Computed values

rhombohedral Hg6SSe5 (space group R3, No. 146) | PBE0 | computed smallest direct gap 0.747 eV
Ti2SiGe (space group C2/m), -1.2% biaxial strain in the (010) plane | PBEsol | volume 14.7 Å³ per atom
orthorhombic HfP2S6 (space group Fdd2, No. 43) | MACE-MPA-0 (machine-learned potential) (remark: without LO-TO splitting) | maximum zone-center phonon frequency (no LO-TO splitting) 593 cm⁻¹
NiPb3P4 (space group I-42m), -1% biaxial strain in the (100) plane | PBE | average DOS within approximately ±0.2 eV of the Fermi level 0.281 states/eV per atom | elastic strain energy 1.084 meV/atom | mean in-plane stress σ∥ (positive = tensile) -0.659 GPa
orthorhombic ZrTiNbN3 (zirconium titanium niobium nitride) (space group Imm2, No. 44), uniaxial strain ∥ [100]: -2.25%, transverse dimensions constant | LDA | average DOS within approximately ±0.2 eV of the Fermi level 0.404 states/eV per atom
CuAu-ordered In0.5Ga0.5Sb | PBEsol | bulk modulus K 47 GPa
orthorhombic Nb2WCrN4 (niobium tungsten chromium nitride) (space group Amm2, No. 38), under biaxial strain of +2% in the (001) plane | PBE | average DOS within approximately ±0.2 eV of the Fermi level 0.371 states/eV per atom | near-EF spin polarization 70.42 % | max. atomic spin moment ms 1.809 μB
monoclinic In3PAsSb (space group Cm, No. 8) | MACE-MPA-0 (machine-learned potential) | E_f -0.18 eV per atom
HfSi5Ge5C (space group Cm) | PBEsol (remark: doubtful: the gap is so narrow that the bands may be crossed or inverted) | computed smallest direct gap 0.430 eV
hexagonal ordered InGa0.5Al0.5O3 (space group P-6m2, No. 187), under biaxial strain of -3% in the (0001) plane | HSE06@PBE | computed bandgap 3.42 eV
tetragonal LiLaRu2O6 (lithium lanthanum ruthenium oxide) (space group P4/mmm, No. 123) | PBEsol | ρ 6.327 g/cm3 | mean nearest-neighbor separation 2.074 Å | a-axis length 3.915 Å | unit cell dimension c 7.604 Å | ⟨dNN⟩ (Li site, 12-fold coordination) 2.830 Å
wurtzite CuI (space group P63mc, No. 186) | PBE+D3(BJ) | volume 26.6 Å³ per atom; vs experimental value: volume 28.51 Å³/atom (diffraction)
SnGe3Se2Te2 (space group Pm), -1% biaxial strain in the (001) plane | rev-vdW-DF2 | elastic strain energy 1.521 meV/atom | mean in-plane stress σ∥ (positive = tensile) -0.867 GPa
orthorhombic ZrWGe (zirconium tungsten germanide) (space group Ima2, No. 46) | MS2 (remark: doubtful: it includes the strain energy of another functional's geometry) | E_f -0.24 eV per atom
ZrSi2N4 (space group R3m) | GFN1-xTB (tight binding) (remark: doubtful: it relaxed to a cell whose proportions differ from the given one's by over 8%) | volume 10.2 Å³ per atom
hexagonal SnZnSSe (space group P-6m2, No. 187), pressurized to 1 GPa | revTPSS | computed smallest direct gap 1.151 eV
tetragonal LuPtNiSi2 (lutetium platinum nickel silicide) (space group I4mm, No. 107) | PBE | average DOS within approximately ±0.2 eV of the Fermi level 0.415 states/eV per atom
monoclinic ordered Mg0.5Hg0.5Se (space group Pm, No. 6), under biaxial strain of +1% in the (001) plane | HSE06@PBE | computed smallest direct gap 1.331 eV
tetragonal Zr-V-Al compound ZrVAl6 (space group P4/mmm, No. 123), sheared by +0.75% between the [110] and [001] axes | PBEsol | net spin moment 0.20 Bohr magnetons per atom
SnBiSbSe4, 2D sheet | PBE+D3(BJ) | computed smallest direct gap 0.808 eV
hexagonal HfSiO4 (space group P-6m2, No. 187), under biaxial strain of +2% in the (10-10) plane | PBEsol | static εr 3.9; vs experimental value: unstrained HfSiO4 (amorphous): static permittivity 11
rock-salt CdS (space group Fm-3m) | BLYP (remark: doubtful: the gap is so narrow that the bands may be crossed or inverted) | computed bandgap 0.13 eV; vs experimental value: CdS (phase not stated): band gap 2.4 eV (direct, bulk)
orthorhombic Cu3Cl2Br (space group Immm, No. 71) | GFN1-xTB (tight binding) | ΘD (elastic) 271.6 K
tetragonal Mg4PbP2Bi2 (space group P4/mmm, No. 123) | MACE-MPA-0 (machine-learned potential) | E_f -0.20 eV per atom
monoclinic ordered Hf0.25Zr0.75Si0.5Ge0.5 (space group Pm, No. 6), at the lattice parameters of HfTi3Si2Ge2 | PBE | mean nearest-neighbor separation 2.548 Å | ⟨dNN⟩ (Zr site, 7-fold coordination) 2.702 Å
trigonal Ge2VBiS5 (space group P3m1, No. 156), pressurized to 6 GPa | r2SCAN+rVV10 | max. atomic spin moment ms 1.902 μB
hexagonal ordered In0.25Ga0.25Al0.5N (space group P-6m2, No. 187), pressurized to 6 GPa | r2SCAN+D3(BJ)-ATM+SOC | computed bandgap 1.98 eV
tetragonal Nb-Ni-Co compound NbNiCo2 (space group P4/mmm, No. 123) | r²SCAN | average DOS within approximately ±0.2 eV of the Fermi level 0.321 states/eV per atom | average Fermi velocity 3.654 10⁵ m/s | near-EF spin polarization -78.51 % | max. atomic spin moment ms 0.625 μB
Mg2GeSiN4 (space group P21) | PET-OMAD-S (machine-learned potential) | E_f -1.00 eV per atom
InGa3Al2As6 (space group Cm) | PET-MAD-S 1.6 (machine-learned potential) | volume 23.8 Å³ per atom
cubic ordered Cd0.5Zn0.5In2O4 (space group F-43m, No. 216), uniaxial strain ε = +0.75% along [001] | MACE-MPA-0 (machine-learned potential) | elastic strain energy 0.245 meV/atom | applied uniaxial stress (σ > 0 for tension) 0.755 GPa
orthorhombic SiO2 (space group Pna21, No. 33) | PBEsol | lowest optical-branch frequency at the BZ center (negative for an imaginary mode) 92.50 cm⁻¹ | orientationally averaged electronic relative permittivity εr,∞ 2.230 | long-wavelength index of refraction (isotropic average) 1.493; vs experimental value: SiO2 (amorphous): electronic permittivity 2.13; SiO2 (quartz): refractive index 1.544 (at 589 nm, single tabulated index)